Computed values

Compound, Symmetry, System, Theory, Remark, Result, measured
titanium aluminium carbide 312, "P6_3/mmc, no. 194", -, HSE06, -, density of states within about 0.4 eV of the Fermi level 0.231 states/eV per atom, -
MgPb2I6, C2/m, +3% uniaxial strain along [010], optB88-vdW, -, "energy relative to the unstrained cell 2.558 meV/atom; uniaxial stress, positive in tension 0.651 GPa", -
Heusler MnCo2Si, -, biaxially strained by +0.5% in the (001) plane, PBEsol, -, lowest optical phonon at the zone centre (negative if imaginary) 259.8 cm⁻¹, -
Rb5AgO2Te, "P4/mmm, no. 123", -, PBEsol, without LO-TO splitting, top optical phonon 526 cm⁻¹, -
SmBi2O4Cl, "P4/mmm, no. 123", -, r²SCAN, doubtful: the cell isn't fully relaxed, volume 17.1 Å³ per atom, volume 16.90 Å³/atom (diffraction)
isokite (CaMgPO4F), -, shear strain of +3.38% between the [100] and [010] directions, revM11, -, computed band gap 13.56 eV, -
ScPO4, P21/c, -, r²SCAN, -, computed smallest direct gap 3.808 eV, -
Ba2HgO2Br2, "C2/m, no. 12", [001] axis strained uniaxially by -1.2%, PBEsol, without LO-TO splitting, top optical phonon 578 cm⁻¹, -
Ca2CdTeO6, "R3, no. 146", -, PBEsol, without LO-TO splitting, top optical phonon 674 cm⁻¹, -
BaAl2Se4, "Ama2, no. 40", -, r²SCAN+D4, -, hole mass (harmonic mean over directions) 0.639 m_e, -
ordered Mg0.5Zn0.5Ag, "Fm-3m, no. 225", -, LDA, -, volume 15.5 Å³ per atom, volume 16.78 Å³/atom (diffraction)
Ca6Mg2C, "Fm-3m, no. 225", -, r²SCAN, -, longitudinal speed of sound in a polycrystal 4.983 km/s; transverse speed of sound in a polycrystal 2.758 km/s; elastic Debye temperature 286.7 K, -
eta-AuSn4, "Ccce, no. 68", -, AM05, -, density of states within about 0.2 eV of the Fermi level 0.447 states/eV per atom, -
SrAg2S2, "P-3m1, no. 164", -, PBEsol, without LO-TO splitting, top optical phonon 261 cm⁻¹, -
Ca2Sb2O7, C2/m, -, evGW0@r²SCAN, -, computed band gap 5.40 eV, "Ca2Sb2O7 (orthorhombic, Imma): band gap 4.5 eV (powder, UV-vis diffuse reflectance)"
ordered W0.2Mo0.8C, "P-6m2, no. 187", -, MACE-MPA-0 (machine-learned potential), -, elastic constant C44 129.1 GPa; Poisson's ratio (Hill average) 0.313; longitudinal speed of sound in a polycrystal 7.757 km/s; transverse speed of sound in a polycrystal 4.047 km/s; elastic Debye temperature 620.2 K, -